Computed values

Formula; Space group; Method; Remark; Result; experimental value
Ag1 Al1 Ga4 S8; #111; DFT-PBEsol; -; "shear modulus (Hill average) 22.90 GPa; Young's modulus (Hill average) 58.30 GPa; elastic constant C11 71.21 GPa; elastic constant C12 46.15 GPa; elastic constant C13 27.42 GPa"; -
Ge2 La1 Nb1 O8; #119; DFT-PBEsol; -; "shear modulus (Hill average) 61.60 GPa; Young's modulus (Hill average) 165.2 GPa; elastic constant C11 300.5 GPa; elastic constant C12 58.58 GPa; elastic constant C13 119.0 GPa"; -
Bi1 Na3 Se4; #121; MACE-MPA-0 (machine-learned potential); -; "shear modulus (Hill average) 3.99 GPa; Young's modulus (Hill average) 11.24 GPa; elastic constant C11 28.50 GPa; elastic constant C12 21.51 GPa; elastic constant C13 19.43 GPa; elastic constant C33 19.78 GPa"; -
Ba2 O6 Sc1 V1; #225; PET-OMAD-S (machine-learned potential); -; "shear modulus (Hill average) 97.44 GPa; Young's modulus (Hill average) 242.2 GPa; elastic constant C11 278.7 GPa; elastic constant C12 96.11 GPa; elastic constant C44 101.8 GPa; Poisson's ratio (Hill average) 0.243"; -
Pt1 Ru2 Sc3; #123; SevenNet-0 (machine-learned potential); -; "shear modulus (Hill average) 32.22 GPa; Young's modulus (Hill average) 90.44 GPa; elastic constant C11 214.5 GPa; elastic constant C12 131.2 GPa; elastic constant C13 129.1 GPa; elastic constant C33 198.6 GPa"; -
Ba3 S2 Te1; #164; PET-OMAD-S (machine-learned potential); -; "shear modulus (Hill average) 21.83 GPa; Young's modulus (Hill average) 55.22 GPa; elastic constant C11 66.01 GPa; elastic constant C12 22.86 GPa; elastic constant C13 29.10 GPa; elastic constant C33 58.22 GPa"; -
F6 Hf1 Mg1; #225; SevenNet-l3i5 (machine-learned potential); -; "shear modulus (Hill average) 38.14 GPa; Young's modulus (Hill average) 98.68 GPa; elastic constant C11 186.3 GPa; elastic constant C12 26.52 GPa; elastic constant C44 22.07 GPa; Poisson's ratio (Hill average) 0.294"; -
ScCdAu4; F-43m; MACE-MPA-0 (machine-learned potential); -; "shear modulus (Hill average) 21.98 GPa; Young's modulus (Hill average) 61.42 GPa; elastic constant C11 112.9 GPa; elastic constant C12 92.92 GPa; elastic constant C44 36.96 GPa; Poisson's ratio (Hill average) 0.397"; -
H2 Hf1 Se1; #166; MACE-MPA-0+D3(BJ) (machine-learned potential); -; "shear modulus (Hill average) 37.45 GPa; Young's modulus (Hill average) 92.01 GPa; elastic constant C11 216.7 GPa; elastic constant C12 74.59 GPa; elastic constant C13 11.44 GPa; elastic constant C33 44.75 GPa"; -
Al3 Ga1 Zr2; #166; PET-MAD-S 1.6 (machine-learned potential); -; "shear modulus (Hill average) 94.10 GPa; Young's modulus (Hill average) 220.2 GPa; elastic constant C11 239.1 GPa; elastic constant C12 48.43 GPa; elastic constant C13 50.93 GPa; elastic constant C33 222.7 GPa"; -
NbCr3; Immm; MACE-MPA-0 (machine-learned potential); -; "shear modulus (Hill average) 66.14 GPa; Young's modulus (Hill average) 181.4 GPa; Poisson's ratio (Hill average) 0.371; longitudinal speed of sound in a polycrystal 6.506 km/s; transverse speed of sound in a polycrystal 2.946 km/s; elastic Debye temperature 414.7 K"; -
Hg1 Te3 Zn2; #5; Stillinger-Weber (force field); doubtful; "shear modulus (Hill average) 14.74 GPa; Young's modulus (Hill average) 41.28 GPa; Poisson's ratio (Hill average) 0.401; longitudinal speed of sound in a polycrystal 3.563 km/s; transverse speed of sound in a polycrystal 1.452 km/s; elastic Debye temperature 160.6 K"; -
CaSc2Ru; P4/mmm; DFT-PBEsol; -; "shear modulus (Hill average) 29.52 GPa; Young's modulus (Hill average) 75.70 GPa; elastic constant C11 154.1 GPa; elastic constant C12 19.16 GPa; elastic constant C13 30.59 GPa; elastic constant C33 74.95 GPa"; -
Ag1 Ni2 Sn1; #123; PET-OMat-S (machine-learned potential); -; "shear modulus (Hill average) 42.06 GPa; Young's modulus (Hill average) 114.0 GPa; elastic constant C11 191.7 GPa; elastic constant C12 81.00 GPa; elastic constant C13 119.5 GPa; elastic constant C33 155.2 GPa"; -
Al1 In1 Se3; #155; PET-OMAD-S (machine-learned potential); -; "shear modulus (Hill average) 26.54 GPa; Young's modulus (Hill average) 70.91 GPa; elastic constant C11 116.7 GPa; elastic constant C12 59.81 GPa; elastic constant C13 46.15 GPa; elastic constant C33 111.1 GPa"; -
Al3 In5 Sb8; #160; PET-MAD-S 1.6 (machine-learned potential); -; "shear modulus (Hill average) 22.82 GPa; Young's modulus (Hill average) 58.72 GPa; elastic constant C11 80.67 GPa; elastic constant C12 30.25 GPa; elastic constant C13 25.73 GPa; elastic constant C33 87.69 GPa"; -
Ba1 Ca1 Cd2 Zn2; #164; PET-OMat-S (machine-learned potential); -; "shear modulus (Hill average) 11.80 GPa; Young's modulus (Hill average) 31.46 GPa; elastic constant C11 59.41 GPa; elastic constant C12 29.36 GPa; elastic constant C13 20.52 GPa; elastic constant C33 35.99 GPa"; -
Cs2PoI6; I4/m; DFT-PBEsol; -; "shear modulus (Hill average) 3.70 GPa; Young's modulus (Hill average) 10.01 GPa; elastic constant C11 19.24 GPa; elastic constant C12 4.52 GPa; elastic constant C13 10.16 GPa"; -
Cu3 La1 O6 Y2; #12; DFT-PBEsol; -; "shear modulus (Hill average) 32.03 GPa; Young's modulus (Hill average) 88.31 GPa; highest zone-centre vibration of the computed cell 667.9 cm⁻¹; energy of mixing from YCuO2 and LaCuO2 in the R-3m structure 8.503 meV/atom; Poisson's ratio (Hill average) 0.379; longitudinal speed of sound in a polycrystal 5.592 km/s"; -
Cd3 Hg3 S4 Se2; #8; PET-OMAD-S (machine-learned potential); -; "shear modulus (Hill average) 14.67 GPa; Young's modulus (Hill average) 40.50 GPa; highest zone-centre vibration of the computed cell 282.2 cm⁻¹; Poisson's ratio (Hill average) 0.380; longitudinal speed of sound in a polycrystal 3.417 km/s; transverse speed of sound in a polycrystal 1.503 km/s"; -
Mg1 O3 Ti1; #12; rigid-ion Morse (force field); doubtful: it relaxed to a cell whose proportions differ from the given one's by over 8%; "shear modulus (Hill average) 54.79 GPa; Young's modulus (Hill average) 138.7 GPa; Poisson's ratio (Hill average) 0.266; longitudinal speed of sound in a polycrystal 7.048 km/s; transverse speed of sound in a polycrystal 3.982 km/s; elastic Debye temperature 583.3 K"; "Mg1 O3 Ti1 (R-3): Debye temperature = 687 K (from elastic constants, from the density and sound velocities measured by Liebermann); Mg1 O3 Ti1 (ilmenite structure, R-3): longitudinal speed of sound = 8.38 km/s (polycrystal), transverse speed of sound = 4.49 km/s (polycrystal)"
Ag1 Ga1 Se3 Zn1; #8; PET-MAD-S 1.6 (machine-learned potential); -; "shear modulus (Hill average) 20.54 GPa; Young's modulus (Hill average) 54.83 GPa; Poisson's ratio (Hill average) 0.335; longitudinal speed of sound in a polycrystal 3.880 km/s; transverse speed of sound in a polycrystal 1.933 km/s; elastic Debye temperature 223.3 K"; -
Cu1 Li1 Mg1 Se4 Sn1; #82; PET-OMAD-S (machine-learned potential); -; "shear modulus (Hill average) 16.27 GPa; Young's modulus (Hill average) 43.48 GPa; elastic constant C11 57.36 GPa; elastic constant C12 38.58 GPa; elastic constant C13 37.07 GPa; elastic constant C33 57.92 GPa"; -
Cu2 Mg1 Mo1; #123; PET-OMat-S (machine-learned potential); -; "shear modulus (Hill average) 47.42 GPa; Young's modulus (Hill average) 125.2 GPa; elastic constant C11 176.2 GPa; elastic constant C12 75.76 GPa; elastic constant C13 105.5 GPa; elastic constant C33 127.0 GPa"; -